DFT results

LaN (space group Fm-3m), on the lattice of HoN / PET-OMat-S (machine-learned potential) / B0 283 GPa; vs measured: LaN (rocksalt (B1), Fm-3m): bulk modulus = 135 GPa (powder, 300 K, high-pressure XRD)
ZrBr3 (space group P63/mcm), +2.4% biaxial strain in the (11-20) plane / r2SCAN+rVV10 / calculated band gap 0.0 eV
InGa3Te2Se2 (space group P3m1), -0.8% biaxial strain in the (0001) plane / SevenNet-0+D3(BJ) (machine-learned potential) / lowest ω_opt(Γ) (< 0 if imaginary) 14.84 1/cm
Ni3Si (space group Pm-3m), +2% biaxial strain in the (001) plane / AM05 / average Fermi velocity 1.721 10⁵ m/s / strain energy 8.515 meV atom⁻¹ / half-trace of the in-plane stress tensor (compression negative) 6.382 GPa
Ruddlesden-Popper Ba2SnO4 (space group I4/mmm) / HSE06@PBE / calculated band gap 4.3 eV
layered perovskite Sr2MoO4 (space group I4/mmm), +1.2% uniaxial strain along [110] / WC / D(E) averaged from about 0.2 eV below to about 0.2 eV above EF 0.369 states/eV per atom
BaCaTi2O6 (space group P4/mmm), on the lattice of BaSrTi2O6 / PBE / calculated lowest direct bandgap 2.045 eV
W2F5 (space group P4/mmm) / PBEsol / ρ 6.224 g/cm^3 / mean NN distance 1.970 Å / cell length a 5.630 Å / c-axis length 3.895 Å / d_avg (W site to first-shell neighbours) 1.982 Å
SrPbHf2O6 (space group P4/mmm) / WC (remark: doubtful: it includes the strain energy of another functional's geometry) / formation energy -3.0 eV atom⁻¹
tetragonal rutile SnO2, -3% uniaxial strain along [001] / LDA (remark: without LO-TO splitting) / ω_max(Γ) 755 1/cm; vs measured: unstrained SnO2 (rutile, P42/mnm): highest zone-centre phonon = 776 cm⁻¹ (single crystal, B2g, Raman)
hexagonal NiS / LDA / volume 12 Å³/atom; vs measured: volume = 13.71 Å³/atom (300 K, diffraction)
Sc5In2N7 (space group C2/m), +1.6% biaxial strain in the (010) plane / B3LYP / calculated band gap 2.4 eV
WMoCuAl5 (space group P4/mmm), -1.6% biaxial strain in the (001) plane / PBEsol (remark: doubtful) / D(E) averaged from about 0.2 eV below to about 0.2 eV above EF 0.128 states/eV per atom
Pt2GeSi (space group Pmn21), +1.5% biaxial strain in the (001) plane / PET-MAD-S 1.6 (machine-learned potential) / strain energy 4.470 meV atom⁻¹ / half-trace of the in-plane stress tensor (compression negative) 2.899 GPa
PbGeCSi (space group P3m1), -1.2% biaxial strain in the (0001) plane / PBE / calculated band gap 0.0 eV
AlBN2 (space group P-4m2), -1% biaxial strain in the (110) plane / PBEsol / volume 8 Å³/atom
Na2ClBr (space group R-3m), +2% biaxial strain in the (10-10) plane, other dimensions held / PBE / calculated band gap 4.0 eV
TaNbN2 (space group P-6m2) / PET-OMat-S (machine-learned potential) / lowest ω_opt(Γ) (< 0 if imaginary) 159.1 1/cm
PbZnSSe (space group P-6m2) / LDA / direction-averaged hole mass mh (harmonic mean) 1.173 m_0
D019 Ti3Ga (space group P63/mmc), -1.5% biaxial strain in the (0001) plane / PBEsol (remark: without LO-TO splitting) / ω_max(Γ) 305 1/cm
Ba2NbSnO6 (space group P4/mmm), -1.5% biaxial strain in the (001) plane / PBE / out-of-plane strain normal to (001) 1.036 %
TiSiO4 (space group F-43m) / PBEsol / me* 3.53 m_0
GeSiN2O (space group P21), -1% biaxial strain in the (100) plane / PBE (remark: doubtful) / longest O–X distance (X = first-shell neighbor) 1.774 Å
YScO3 (space group R-3c) / PBEsol / volume 12 Å³/atom
HfZr2Ti2N5 (space group R-3m) / rSCAN (remark: doubtful: it includes the strain energy of another functional's geometry) / formation energy -2.0 eV atom⁻¹
Sn3Si (space group P3m1), -3% biaxial strain in the (0001) plane / SevenNet-0 (machine-learned potential) / volume 31 Å³/atom
CuAu-I GaAlAs2 / PET-OMat-S (machine-learned potential) / Voigt–Reuss–Hill shear modulus 39.47 GPa / E_Hill 97.99 GPa / relative energy vs. the Pmc21 polymorph -5.00 meV atom⁻¹
ScInN2 (space group R-3m) / PBE / formation energy -0.8 eV atom⁻¹
CsGa7 (space group R-3m), +2% uniaxial strain along [0001] / r²SCAN / calculated band gap 0.0 eV
HfWTa2Si4 (space group Pm) / PET-OMat-S (machine-learned potential) / B0 195 GPa
W2Se3Te, ultrathin sheet, +1.5% uniaxial strain in its plane, at right angles to a shortest lattice vector / Stillinger-Weber (force field) / strain energy 2.542 meV atom⁻¹ / uniaxial stress (tension positive) 1.667 N/m
GeSiO4 (space group C2), +2.4% biaxial strain in the (001) plane / PBEsol / me* 0.58 m_0